crystal & space group & case & theory & remark & result & measured \\
\hline
Cd$_{2}$Bi$_{2}$Te$_{5}$ & P$\bar{3}$m1, #164 & - & DFT (LDA) & - & bulk modulus 30 GPa & - \\
Ge$_{3}$SiC$_{2}$ & P3m1, #156 & at 8 GPa & DFT (r2SCAN) & - & density of states within about 0.2 eV of the Fermi level 0.204 states/eV per atom & - \\
MgCd3F8 & Immm & on the lattice of MgMn3F8 & DFT (PBE) & - & hole mass (harmonic mean over directions) 2.098 m_e & - \\
HfTi$_{3}$O$_{8}$ & P$\bar{4}$m2, #115 & - & HSEsol & - & calculated smallest direct gap 3.567 eV & - \\
AlCu & P4/nmm & - & DFT (PBEsol) & - & volume 13 Å³ per atom & AlCu (C2/m): volume = 14.03 Å³/atom (diffraction) \\
Bi$_{2}$ZrWO$_{8}$ & C2, #5 & ε$_{biax}$ = +1.2% in the (010) plane & DFT (PBEsol) & doubtful & mean electron effective mass 0.81 electron masses & - \\
Te & Pm-3m & - & DFT (PBE) & - & density of states within about 0.2 eV of the Fermi level 0.575 states/eV per atom; mean Fermi velocity 15.55 10⁵ m/s & - \\
Pb2Si3C5 & P3m1 & on the lattice of Sn2Si3C5 & LAK & - & calculated smallest direct gap 0.828 eV & - \\